* YbTe (space group Fm-3m): LDA (remark: without LO-TO splitting) highest zone-center phonon frequency 133 cm-1; vs lab value: zone-centre TO phonon = 98 cm⁻¹ (IR)
* cubic InBSCl4 (space group F-43m, No. 216): r²SCAN density of states within about 0.2 eV of the Fermi level 1.559 states/eV per atom
* cubic perovskite FeSrO3, no spin: PW91 (remark: doubtful) density of states within about 0.4 eV of the Fermi level 1.233 states/eV per atom
* orthorhombic Pb4C3Ge (space group Amm2, No. 38): r²SCAN volume 21.9 Å³/atom
* monoclinic Cd6MgO7 (space group C2/m, No. 12): MACE-MPA-0 (machine-learned potential) shear modulus (Hill average) 46.52 GPa, Young's modulus (Hill average) 124.0 GPa, Poisson's ratio (Hill average) 0.332, longitudinal speed of sound in a polycrystal 5.014 km/s, transverse speed of sound in a polycrystal 2.513 km/s, elastic Debye temperature 356.4 K
* cubic Zn3CdSe4 (space group P-43m, No. 215): PBEsol volume 23.8 Å³/atom
* orthorhombic NbHf2Sc (space group Pmm2, No. 25): PBEsol longest distance from Nb to its first shell of neighbours 3.153 Å
* rhombohedral In2PI (space group R3m, No. 160): rev-vdW-DF2 calculated band gap 0.88 eV
* trigonal CdMgS2 (space group P3m1, No. 156), +4.5% uniaxial strain along [11-20], other dimensions held: r²SCAN calculated smallest direct gap 2.236 eV
* cubic PbInPtCd (space group F-43m, No. 216): PBE+SOC (remark: doubtful: it includes the strain energy of another functional's geometry) formation energy 0.11 eV/atom
* InP: GW (G0W0 from PBE) calculated smallest direct gap 1.280 eV; vs lab value: band gap = 1.35 eV (cubic (-43m))
* hexagonal CrLaGe3 (space group P6_3/mmc, No. 194), -3% biaxial strain in the (0001) plane: PW91 density of states within about 0.2 eV of the Fermi level 0.362 states/eV per atom, spin polarisation near the Fermi level -49.84 %, largest spin moment on one atom 1.688 μB; vs lab value: unstrained CrLaGe3 (P63/mmc): ordered moment = 1.22 μB (for Cr, by neutron diffraction)
* monoclinic Ta2LuYO8 (space group C2, No. 5), -2.4% biaxial strain in the (001) plane: PBE mean electron effective mass 1.48 m_e
* rhombohedral CrAgSe2 (space group R3m, No. 160): PBE+U (remark: doubtful: the gap is so narrow that the bands may be crossed or inverted) calculated band gap 0.08 eV; vs lab value: band gap = 0.5 eV (ordered layered phase, single crystal, optical conductivity from reflectivity)
* TaSbO5 (space group I4mm): PBEsol lattice constant a 5.298 Å, lattice constant c 9.260 Å, density 4.890 g/cm³, mean distance to the nearest neighbour 1.902 Å
* monoclinic PtHfSe2Te2 (space group P2/m, No. 10): r²SCAN+rVV10 (remark: doubtful: it includes the strain energy of another functional's geometry) formation energy -0.70 eV/atom
* orthorhombic SnPbCs2I6 (space group Pmc2_1, No. 26): HSE06@PBE calculated smallest direct gap 2.774 eV; vs lab value: SnPbCs2I6 (alloy, Pnma): band gap = 1.35 eV (film, optical absorption onset)
* Fe2Pt3Ni3 (space group P4mm), -2% biaxial strain in the (001) plane: PBEsol density of states within about 0.2 eV of the Fermi level 0.920 states/eV per atom, spin polarisation near the Fermi level -55.77 %, largest spin moment on one atom 2.995 μB, energy relative to the unstrained cell 9.925 meV/atom, mean in-plane stress, positive in tension -6.425 GPa
* Sr2RuSnO6 (space group Fm-3m): MACE-MPA-0 (machine-learned potential) volume 13.3 Å³/atom
* SrTiO3 (space group Pm-3m), on the lattice of SrFeO3: PBEsol shear modulus (Hill average) 145.1 GPa, Young's modulus (Hill average) 366.6 GPa, elastic constant C11 487.2 GPa, elastic constant C12 143.0 GPa, elastic constant C44 129.5 GPa; vs lab value: unstrained SrTiO3 (Pm-3m): Young's modulus = 267 GPa; unstrained SrTiO3 (cubic perovskite, Pm-3m): C12 = 102.5 GPa (single crystal, 295 K), C44 = 124 GPa (298 K); unstrained SrTiO3 (cubic, Pm-3m): C11 = 316 GPa (single crystal, 298 K, adiabatic); unstrained SrTiO3 (perovskite, Pm-3m): shear modulus = 116.78 GPa (298 K, Hill average of single-crystal elastic constants, ultrasonic pulse)
* rhombohedral ZnGdPO (space group R-3m, No. 166), +1% uniaxial strain along [1-100]: PBEsol lattice constant a 3.907 Å, lattice constant c 30.12 Å, density 6.792 g/cm³, mean distance to the nearest neighbour 2.319 Å, shortest distance from P to its first shell of neighbours 2.366 Å, longest distance from P to its first shell of neighbours 2.519 Å; vs lab value: unstrained ZnGdPO (R-3m): a = 3.918, c = 30.531 Å (single crystal, 300 K, single-crystal X-ray diffraction)
* orthorhombic Co2Ti3SiP2 (space group Cmcm, No. 63): PBE net magnetic moment 0.00 μB/atom
* TaWS4, sheet, +1.5% uniaxial strain in its plane, at right angles to a shortest lattice vector, other dimensions held: PBE density of states within about 0.2 eV of the Fermi level 0.396 states/eV per atom
* tetragonal AlCuO2 (space group I-42d, No. 122), +2.4% biaxial strain in the (001) plane, other dimensions held: PBE (remark: doubtful) density of states within about 0.2 eV of the Fermi level 0.084 states/eV per atom